Q: What does DFT (PBE) give for monoclinic ReOs2S4Cl3 (Cm)?
A: The average volume per atom is 32.3 Å3/atom.

Task: estimate the r2SCAN+rVV10 result for hexagonal Zr2Te3I (P6_3mc).
Answer: average volume per atom 31.1 Å3/atom

Q: What does DFT (PBEsol) give for orthorhombic AgN2Cl2 (Pnma)?
A: The average volume per atom is 27.0 Å3/atom.

Task: estimate the DFT (r2SCAN) result for tetragonal BeMg2P2 (I4_1/acd).
Answer: average volume per atom 17.6 Å3/atom

Task: estimate the DFT (PBE) result for rhombohedral manganese sesquioxide (R-3).
Answer: average volume per atom 10.1 Å3/atom
In the lab, Mn2O3 (Ia-3) shows a volume of 10.43 Å³/atom (diffraction).

Q: What does DFT (r2SCAN) give for trigonal Co4H (P-3m1)?
A: The average volume per atom is 8.9 Å3/atom.

Q: What does DFT (r2SCAN) give for orthorhombic dicalcium aluminate (Pbam)?
A: The average volume per atom is 10.9 Å3/atom.

Q: What does DFT (PBE) give for orthorhombic uranium tetraboride (Pmmm)?
A: The average volume per atom is 10.2 Å3/atom.
In the lab, UB4 (P4/mbm) shows a volume of 9.96 Å³/atom (diffraction).

Q: What does DFT (r2SCAN) give for rhombohedral AuPt (R3m)?
A: The average volume per atom is 16.4 Å3/atom.

Task: estimate the DFT (PBE) result for hexagonal V3B4P (P-6m2).
Answer: average volume per atom 9.1 Å3/atom

Task: estimate the HSEsol result for orthorhombic SrBaI4 (Pca2_1).
Answer: average volume per atom 43.2 Å3/atom

Task: estimate the r2SCAN+rVV10 result for tetragonal CrKAs (P4/nmm).
Answer: average volume per atom 24.3 Å3/atom